According to DFT-HSE06, CsKTiS3 (space group C2/c) has a computed direct gap Eg^dir of 2.37 eV and a bandgap calculated with spin–orbit coupling (SOC) of 2.36 eV.

According to DFT-r2SCAN, RaSc2(SeO3)4 (space group P-1) has a computed direct gap Eg^dir of 4.57 eV and a bandgap calculated with spin–orbit coupling (SOC) of 4.49 eV.

According to DFT-HSE06, KPt2Te3 (space group R-3m) has a computed direct gap Eg^dir of 0.86 eV, a bandgap calculated with spin–orbit coupling (SOC) of 0.69 eV and a computed lowest direct bandgap including spin-orbit interaction of 0.69 eV.

At the DFT-HSE06 level, ZnInCrSe4 (space group Imma) shows a computed direct gap Eg^dir of 1.74 eV.

At the DFT-HSE06 level, Li3CuO3 (space group P42/mnm) shows a computed direct gap Eg^dir of 3.08 eV and a bandgap calculated with spin–orbit coupling (SOC) of 2.93 eV. When Li3CuO3 (phase not stated) is measured, the band gap is 0.88 eV (298 K, n-type).

According to DFT-HSE06, Ca2Cu3O5 (space group Cmmm) has a computed direct gap Eg^dir of 3.33 eV.

At the DFT-HSE06 level, Rb2K(CO3)2 (space group C2/m) shows a computed direct gap Eg^dir of 0.25 eV.

According to DFT-HSE06, SrInTaO5 (space group C2/c) has a computed direct gap Eg^dir of 4.39 eV, a bandgap calculated with spin–orbit coupling (SOC) of 4.36 eV and a computed lowest direct bandgap including spin-orbit interaction of 4.39 eV.

According to DFT-HSE06, SrBiBS4 (space group P21/m) has a computed direct gap Eg^dir of 2.58 eV, a bandgap calculated with spin–orbit coupling (SOC) of 2.02 eV and a computed lowest direct bandgap including spin-orbit interaction of 2.15 eV.

According to r2SCAN+U, Li4Co5SnO12 (space group C2/m) has a computed direct gap Eg^dir of 1.78 eV and a bandgap calculated with spin–orbit coupling (SOC) of 1.73 eV.

According to DFT-HSE06, Sn3GeSe4 (space group Pm) has a computed direct gap Eg^dir of 1.43 eV, a bandgap calculated with spin–orbit coupling (SOC) of 0.91 eV and a computed lowest direct bandgap including spin-orbit interaction of 1.37 eV.

At the DFT-r2SCAN level, Tm5Ru2O12 (space group C2/m) (remark: 4f levels left out) shows a computed direct gap Eg^dir of 1.30 eV.

According to GW (G₀W₀@HSE06), SnAs4Te7 (space group P-3m1) has a computed direct gap Eg^dir of 0.54 eV, a QP weight at the VBM of 0.77 and a quasi-particle pole strength at the conduction band bottom of 0.77.

According to GW (G₀W₀@r2SCAN), SrH4P2O6 (space group P-1) has a computed direct gap Eg^dir of 10.31 eV, a QP weight at the VBM of 0.81, a quasi-particle pole strength at the conduction band bottom of 0.87, a bandgap calculated with spin–orbit coupling (SOC) of 10.28 eV and a computed lowest direct bandgap including spin-orbit interaction of 10.31 eV.

At the DFT-HSE06 level, Mn4Ta2O9 (space group P-3c1) shows a computed direct gap Eg^dir of 4.12 eV and a bandgap calculated with spin–orbit coupling (SOC) of 4.10 eV. Measurements on Mn4Ta2O9 (P-3c1) find a band gap of 3.5 eV (powder, UV-vis diffuse reflectance).

At the DFT-r2SCAN level, ErOF (space group R-3m) (remark: 4f levels left out) shows a computed direct gap Eg^dir of 5.73 eV.

At the DFT-HSE06 level, Pb2CdPuO6 (space group C2/m) shows a computed direct gap Eg^dir of 2.49 eV.

According to DFT-HSE06, Sn3VBr8 (space group R-3m) has a computed direct gap Eg^dir of 2.62 eV and a bandgap calculated with spin–orbit coupling (SOC) of 2.57 eV.

According to DFT-r2SCAN, Ge(SO3)2 (space group P21/c) has a computed direct gap Eg^dir of 4.00 eV.

According to DFT-HSE06, RbTlFe2Cl8 (space group C2/m) has a computed direct gap Eg^dir of 3.39 eV and a bandgap calculated with spin–orbit coupling (SOC) of 3.31 eV.

According to DFT-HSE06, CaSb3O(PO4)3 (space group P21/m) has a computed direct gap Eg^dir of 3.23 eV, a bandgap calculated with spin–orbit coupling (SOC) of 3.18 eV and a computed lowest direct bandgap including spin-orbit interaction of 3.18 eV.

According to DFT-HSE06, EuMn2O3 (space group P-3m1) has a computed direct gap Eg^dir of 0.99 eV.

At the DFT-HSE06 level, CuGa2GeO6 (space group P1) shows a computed direct gap Eg^dir of 3.84 eV.

At the r2SCAN+U level, Na3Cr4F12 (space group R-3) shows a computed direct gap Eg^dir of 1.28 eV.

At the DFT-HSE06 level, NaLiRhF5 (space group C2/c) shows a computed direct gap Eg^dir of 3.71 eV and a bandgap calculated with spin–orbit coupling (SOC) of 3.66 eV.

At the r2SCAN+U level, Sr2VF6 (space group P21/c) shows a computed direct gap Eg^dir of 2.87 eV.

At the DFT-HSE06 level, Sc2O2Te (space group I4/mmm) shows a computed direct gap Eg^dir of 2.49 eV, a bandgap calculated with spin–orbit coupling (SOC) of 0.55 eV and a computed lowest direct bandgap including spin-orbit interaction of 2.46 eV.

At the DFT-HSE06 level, C10H18O4Pb (space group P-1) shows a computed direct gap Eg^dir of 5.74 eV, a bandgap calculated with spin–orbit coupling (SOC) of 5.26 eV and a computed lowest direct bandgap including spin-orbit interaction of 5.31 eV.

According to DFT-HSE06, C5H8O4 (space group C2/c) has a computed direct gap Eg^dir of 6.84 eV and a bandgap calculated with spin–orbit coupling (SOC) of 6.82 eV.

At the DFT-HSE06 level, Rb3Fe2Se4 (space group Pnma) shows a computed direct gap Eg^dir of 2.45 eV.

At the DFT-HSE06 level, Rb2SiAs2 (space group Ibam) shows a computed direct gap Eg^dir of 2.18 eV and a bandgap calculated with spin–orbit coupling (SOC) of 1.71 eV.

According to r2SCAN+rVV10, AuSeO3 (space group P-1) has a computed direct gap Eg^dir of 0.86 eV and a bandgap calculated with spin–orbit coupling (SOC) of 0.45 eV.